Calculated properties

compound & space group & case & method & remark & result & measured \\
\hline
zinc-blende mercury selenide (110) surface & F4̄3m & 17.4 Å film & LDA & - & electron affinity 5.38 eV & - \\
WC-type niobium nitride (112̄0) surface & - & 10.2 Å film & MACE-MPA-0 (machine-learned potential) & - & surface energy 2.39 J/m2 & - \\
WMoS₄ & Cm & - & PBE+D3(BJ) & - & volume 17.3 Å³/atom & - \\
Si₃CSn₂ & P3m1 & neutral carbon antisite on the silicon site (next to 1 C), 24-atom cell, from the pure elements & PET-OMat-S (machine-learned potential) & - & defect formation energy 2.12 eV & - \\
Al₆P₄SbAs (010) surface & Cm & 6.0 Å film & GGA-PBEsol & - & mean distance to the nearest neighbour 2.379 Å; distance between the film's outermost nuclei 4.347 Å; shortest distance between two atoms 2.330 Å & - \\
InGa₅P₆ & Cm & - & GGA-PBEsol & - & energy of formation -0.37 eV/atom & - \\
bismuth telluroiodide & P6₃mc & 2D sheet, 4 layers & PBE+D3(BJ) & - & mean electron mass 0.52 m_e & - \\
BaCaF4 & R-3m & (11-20) surface, 8.4 Å film & PBE+D3(BJ) & doubtful: it includes the strain energy of another functional's geometry & surface energy 0.47 J/m2 & - \\
In₄AlGa₃S₄Se₄ & Pm & - & r²SCAN+D4 & doubtful: it includes the strain energy of another functional's geometry & energy of mixing from InGaSSe and InAlSSe in the Pm structure -5.763 meV/atom & - \\
marcasite-type iron diphosphide (010) surface & Pnnm & 11.2 Å film & LAK & doubtful: it includes the strain energy of another functional's geometry & surface energy 1.51 J/m2 & - \\
AgCuAl₃ (112̄0) surface & P3m1 & 4.2 Å film & EAM (force field) & - & surface energy 1.00 J/m2 & - \\
WMoO₆ & Pmc2₁ & - & HSE06@PBE & - & calculated smallest direct gap 3.903 eV & - \\
2H-lead iodide & - & neutral iodine vacancy defect, under -3% of biaxial strain in the (0001) plane, 27-atom cell & rev-vdW-DF2 & - & net spin moment of the cell 0.995 μB; largest spin moment on one atom 0.091 μB & - \\
lanthanum yttrium sulfide & P3m1 & - & GGA-PBEsol & - & lattice constant a 4.490 Å; lattice constant c 6.871 Å; density 4.485 g/cm³; mean distance to the nearest neighbour 2.760 Å; shortest distance between two atoms 2.663 Å & - \\
Co₂NiCu (100) surface & I4/mmm & 6.9 Å film & WC & - & calculated band gap 0.00 eV & - \\
NiAs-type SnCu & - & - & PET-MAD-S 1.6 (machine-learned potential) & - & volume 18.7 Å³/atom & volume = 19.33 Å³/atom (diffraction) \\
β-silicon nitride & - & neutral nitrogen vacancy defect (site 1 of 2), 28-atom cell & GGA-PBEsol & - & net spin moment of the cell 1 μB; largest spin moment on one atom 0.106 μB & - \\
Cd4SSe3 & Cm & (010) surface, 10.8 Å film & GGA-PBE & - & calculated smallest direct gap 1.406 eV & - \\
Mg3SSe2 & P3m1 & - & MACE-MPA-0+D3(BJ) (machine-learned potential) & - & energy of formation -1.32 eV/atom & - \\
MoSi₂C₃ & P3m1 & neutral molybdenum vacancy defect (site 1 of 2), 48-atom cell, from the pure elements & PET-OMat-S (machine-learned potential) & - & defect formation energy 2.52 eV & - \\
Ta2O5 & Cmmm & (010) surface, 13.0 Å film & vdW-DF & - & ionization energy 5.57 eV & - \\
GeSi5 & Imm2 & - & SCAN & - & calculated smallest direct gap 1.291 eV & - \\
HfN & P63/mmc & (10-10) surface, 8.2 Å film & PET-OMAD-S (machine-learned potential) & - & surface energy 2.04 J/m2 & - \\
zirconium titanate (001) surface & P2/c & 10.3 Å film & LDA & doubtful: it includes the strain energy of another functional's geometry & surface energy 1.35 J/m2 & - \\
Ni₃Sn₄ (110) surface & C2/m & 7.6 Å film & LDA & - & work function 4.73 eV & - \\
HfZrTiN3 & P3m1 & (11-20) surface, 7.8 Å film & r²SCAN & - & work function 3.11 eV & - \\
titanium orthosilicate & Cmmm & - & GGA-PBE & - & hole mass (harmonic mean over directions) 1.814 m_e & - \\
In₂SbBi & - & germanium substitutional on bismuth (site 2 of 3) in a sheet, 1 in 6 & LDA & doubtful & density of states within about 0.4 eV of the Fermi level 0.347 states/eV per atom & - \\
CdHgSTe (112̄0) surface & R3m & 8.9 Å film & HSE06+D3(BJ)-ATM & - & electron affinity 4.22 eV & - \\
WCu₅ & P6₃22 & - & GGA-PBE & - & density of states within about 0.4 eV of the Fermi level 0.651 states/eV per atom & - \\
chalcopyrite MgSiP2 & I-42d & - & LDA & doubtful: it includes the strain energy of another functional's geometry & energy of formation -0.41 eV/atom & - \\
Si₄GeSn₃ & P2 & neutral silicon vacancy defect (site 2 of 3), 32-atom cell & r²SCAN+SOC & - & density of states within about 0.4 eV of the Fermi level 0.182 states/eV per atom & - \\